Computed values

Q: What does PBE give for RuIr3 in Pm-3m?
A: The bulk elastic modulus is 343 GPa.
Experiment gives Ir0.75Ru0.25 (alloy, Fm-3m) a bulk modulus of 332 GPa (X-ray diffraction in a diamond anvil cell).

Q: What does LDA give for the (010) face of PtCu₃ in C2/m (8.1 Å thick film)?
A: The work function φ is 5.0 eV.

Task: estimate the LDA result for the (110) face of InN in F-43m (8.9 Å thick film).
Answer: IP 5.6 eV

Task: estimate the PBE0 result for a neutral zinc monovacancy in BaZnAsF in P4/nmm (32-atom host supercell).
Answer: calculated max. energy gap near EF 1.182 eV, calculated occupied-unoccupied gap 0.000 eV and highest spin magnetic moment among all atomic sites 0.000 μ_B

Task: estimate the PBE result for the (100) face of NaAuO₂ in C2/m (11.9 Å thick film).
Answer: electron affinity (EA) 4.6 eV

Q: What does SevenNet-l3i5 (machine-learned potential) give for NaLiNb₄O₁₀ in C2/m?
A: The maximum zone-centre phonon frequency ω_max of the modelled cell is 782.8 cm^-1.

Task: estimate the PBE result for chlorine at the sulfur position in ordered ZnS₀.₅Te₀.₅ in R3m (1 in every 7 substituted).
Answer: ΔE_sub 0.8 eV

Task: estimate the optB86b-vdW+U result for WTiO₄ in Pmma.
Answer: electronic density of states near the Fermi level (within about 0.4 eV) 0.314 states/eV per atom

Q: What does PBE give for Ti₃Co₂NiGe₃ in Amm2?
A: The net magnetization is 0.1 Bohr magnetons per atom.

Q: What does SevenNet-0 (machine-learned potential) give for a neutral nitrogen monovacancy in rocksalt ScN in Fm-3m (32-atom supercell, N-rich conditions)?
A: The formation energy is 3.5 eV.

Task: estimate the PBE result for Hf7ZrSi8 in C2.
Answer: Zr–neighbour distance averaged over the 7 closest atoms 2.775 Å and Hf–neighbour distance averaged over the 7 closest atoms 2.768 Å

Q: What does PBE give for the (11-20) surface of InAl2Sb3 in P3m1 (4.5 Å film)?
A: The surface energy per unit area is 0.4 J/m².

Q: What does SevenNet-0 (machine-learned potential) give for Si2CGe in P3m1?
A: The V/N is 16 Å³ per atom.

Q: What does PBE0@PBE give for a sheet of BN in P-6m2 (4 layers)?
A: The calculated smallest valence-to-conduction band gap at the same k-point is 6.550 eV.
In experiments on BN (hexagonal (layered), P63/mmc), the smallest direct gap is 6.42 eV (film, 300 K, photocurrent excitation spectroscopy).

Task: estimate the LAK result for the (010) face of ordered Sn₀.₅Ge₀.₅O₂ in Cmmm (13.1 Å thick film).
Answer: IP 7.8 eV

Task: estimate the PBEsol result for a neutral arsenic monovacancy in GaAlAsSb in R3m (28-site supercell, all Δμ = 0 relative to the elemental phases).
Answer: formation energy 3.0 eV